aluminum arsenide, -0.5% isotropic strain within the (001) plane; HSE06@PBE; theoretical VBM–CBM gap 2.10 eV; vs lab value: unstrained AlAs (F-43m): band gap 2.2 eV (0 K)
InAl3N4 (P3m1), at 8 GPa; DFT-PBE; theoretical VBM–CBM gap 1.50 eV
calcium phosphide (P-3m1, No. 164), under uniaxial strain of -2% in the [11-20] direction; DFT (LDA); theoretical VBM–CBM gap 1.07 eV
ordered In0.5Ga0.5As (Aem2, No. 39), under uniaxial strain of -0.5% in the [001] direction; DFT-PBEsol; theoretical VBM–CBM gap 0.00 eV; vs lab value: unstrained In0.5Ga0.5As (alloy, F-43m): band gap 0.75 eV
rutile-type rhodium dioxide, constrained to the RuO2 lattice; DFT-PBEsol; theoretical VBM–CBM gap 0.00 eV
8H-silicon carbide, uniaxially strained by +1.5% along [11-20], zero transverse strain; DFT-PBE; theoretical VBM–CBM gap 1.67 eV; vs lab value: unstrained SiC (8H, P63mc): band gap 2.86 eV (indirect, exciton gap)
ordered Ca0.5Sr0.5HfO3 (Amm2, No. 38); DFT-PBE; theoretical VBM–CBM gap 3.92 eV
InBN2 (P3m1, No. 156); HSE06@PBE; theoretical VBM–CBM gap 1.89 eV
GeSiO4 (P21/c), +1% uniaxial strain along [010]; PW91; theoretical VBM–CBM gap 3.04 eV
ordered InP0.5As0.5 (P-4m2, No. 115), +2.4% isotropic strain within the (001) plane; DFT-PBE; theoretical VBM–CBM gap 0.00 eV
ordered Ta0.5Nb0.5N (Cm, No. 8), under uniaxial strain of +1.2% in the [001] direction; revTPSS; theoretical VBM–CBM gap 0.00 eV
iron(III) tantalate (P21/c, No. 14), under uniaxial strain of +1.2% in the [100] direction; DFT-PBE; theoretical VBM–CBM gap 0.52 eV
BiSbSe2Te (C2/m, No. 12), uniaxially strained by -3% along [001], zero transverse strain; revPBE+D3(BJ); theoretical VBM–CBM gap 0.15 eV; vs lab value: unstrained BiSbSe2Te (alloy, R-3m): band gap 0.16 eV (300 K, onset of infrared transmittance)
HfFe6Ge6-type LuMn6Sn6, -1% isotropic strain within the (0001) plane; WC; theoretical VBM–CBM gap 0.00 eV
ordered In0.25Ga0.25Al0.5N (P-42m, No. 111), at 7.5 GPa; GW (G0W0 from PBEsol); theoretical VBM–CBM gap 3.02 eV
AgInAsCl (I212121, No. 24); HSE06@PBE; theoretical VBM–CBM gap 0.87 eV